When MnO2 (P42/mnm) is measured, the volume is 9.30 Å³/atom (diffraction). Calculations on rutile MnO₂ with DFT-PBE (remark: not the ground state) yield a volume of 9.5 Å³/atom.
Calculations on CSi₂O₆ [C2] with rVV10 yield a calculated smallest direct gap of 6.061 eV.
With DFT (LDA), we obtain for MnI₂ [P3̄m1] (at 6 GPa) (remark: not the ground state; without LO-TO splitting) a highest zone-center phonon frequency of 217 cm-1.
With DFT (r2SCAN), we obtain for TiNbCuAl₅ [P4/mmm] a lattice constant a of 3.798 Å, a lattice constant c of 8.562 Å, a density of 4.562 g/cm³, a mean distance to the nearest neighbour of 2.685 Å, a shortest distance from Nb to its first shell of neighbours of 2.685 Å and a longest distance from Nb to its first shell of neighbours of 2.907 Å.
Calculations on Ba2TiVS6 [P-3m1] (+0.75% biaxial strain in the (0001) plane) with DFT-PBEsol (remark: doubtful) yield a density of states within about 0.2 eV of the Fermi level of 0.339 states/eV per atom.
Calculations on HfTi₅C₂N₂ [C2] with vdW-DF2 yield a volume of 12.8 Å³/atom.
Calculations on Ba₂CaTi₃O₉ [P3̄m1] with DFT-PBEsol yield a formation energy of -3.20 eV/atom.
With GW (G0W0@PBE), we obtain for HfZrS₃Se [P3m1] (under uniaxial strain of +2% in the [0001] direction, other dimensions fixed) a calculated band gap of 1.08 eV.
In the lab, SiO2 (P42/mnm) at ambient pressure shows an optical gap of 8.75 eV (single crystal, 290 K, optical absorption threshold). Calculations on SiO₂ [P6₃22] (at 6 GPa) with PBEsol+D3(BJ) yield a calculated smallest direct gap of 5.915 eV.
Calculations on TiNbI6 [Fm-3m] (at 1 GPa) with DFT-PBEsol yield a volume of 40.9 Å³/atom.
Calculations on Ta₆AgAl [Pm3̄] (ε_biax = -0.75% in the (001) plane) with EAM (force field) yield a volume of 18.5 Å³/atom.
With PET-MAD-S 1.6+D3(BJ) (machine-learned potential), we obtain for ZnGeN₂ [P2₁/c] a formation energy of -0.33 eV/atom.
With DFT (LDA), we obtain for PbGe [F4̄3m] (in the SnGe lattice) a mean distance to the nearest neighbour of 2.623 Å and a mean distance from the Pb site to its 4 nearest neighbours of 2.623 Å.
Calculations on inverse spinel MgGa₂O₄ [Imma] with SevenNet-l3i5 (machine-learned potential) yield an energy relative to the R3m structure of -22.88 meV/atom.
With DFT (r2SCAN), we obtain for LiCoSc₂ [Fm3̄m] (remark: doubtful: differences from other cells or methods may come from unequal k-meshes, smearings or other settings) a lowest optical phonon at the zone centre (negative if imaginary) of 160.6 cm⁻¹.
Calculations on LuYOsCu [F-43m] with PBEsol+SOC yield a density of states within about 0.2 eV of the Fermi level of 0.542 states/eV per atom and a mean Fermi velocity of 5.362 10⁵ m/s.
Calculations on AgCu₂Ti₂ [R3m] with EAM (force field) yield a lowest optical phonon at the zone centre (negative if imaginary) of 54.23 cm⁻¹.
Experiment gives ZrAl3 (I4/mmm) a volume of 17.26 Å³/atom (diffraction). With DFT (r2SCAN), we obtain for tetragonal ZrAl₃ a volume of 17.2 Å³/atom.
With r2SCAN+SOC, we obtain for PdAu₄Cu₃Sn₄ [C2/m] (-3.6% [001] uniaxial strain) a density of states within about 0.4 eV of the Fermi level of 0.319 states/eV per atom.
With PET-OMAD-S (machine-learned potential), we obtain for NbTiN₂ [R3m] (remark: without LO-TO splitting) a highest zone-center phonon frequency of 558 cm-1.
With DFT-PBE, we obtain for ReMn₉Ru₃B [P6₃/mmc] a largest spin moment on one atom of 3.150 μB.
With HSE06@PBE, we obtain for Li2NbPO6 [R3] a calculated band gap of 5.28 eV.
Calculations on Cs₂SiP₂ [Ibam] (-1% [010] uniaxial strain) with DFT-PBEsol yield a hole mass (harmonic mean over directions) of 0.709 m_e, an energy relative to the unstrained cell of 0.327 meV/atom and a uniaxial stress, positive in tension of -0.322 GPa.
In the lab, SnO2 (P42/mnm) shows a band gap of 3.7 eV (n-type). Calculations on rutile SnO2 [P42/mnm] (-1% biaxial strain in the (110) plane) with AM05 yield a calculated smallest direct gap of 1.123 eV.
With DFT (r2SCAN), we obtain for MnSi2 [Fm-3m] a net magnetic moment of 0.71 μB/atom.
Calculations on Pb₂ZrSiO₆ [P4mm] with MACE-MPA-0 (machine-learned potential) yield a volume of 13.0 Å³/atom.
Calculations on Mg2AlTaO6 [P4/mmm] with MACE-MPA-0+D3(BJ) (machine-learned potential) yield a volume of 11.3 Å³/atom.
With PBE+U, we obtain for NaLaCo₆O₈ [Pm3̄] a volume of 11.8 Å³/atom.
With PET-OMAD-S (machine-learned potential), we obtain for Sn₃Ge₄Si₅ [P3m1] (ε_biax = -1% in the (0001) plane) a volume of 23.8 Å³/atom.
Calculations on Cd8SSe7 [Pm] (+1.5% shear strain between [100] and [010]) with DFT-PBE yield a hole mass (harmonic mean over directions) of 0.216 m_e.
With DFT (r2SCAN), we obtain for MoTiN₂ [P6̄m2] (in the ZrTiN₂ lattice) a density of states within about 0.2 eV of the Fermi level of 0.703 states/eV per atom and a mean Fermi velocity of 2.909 10⁵ m/s.
With DFT-PBE, we obtain for MoGa₇ [Fm3̄m] a volume of 16.9 Å³/atom.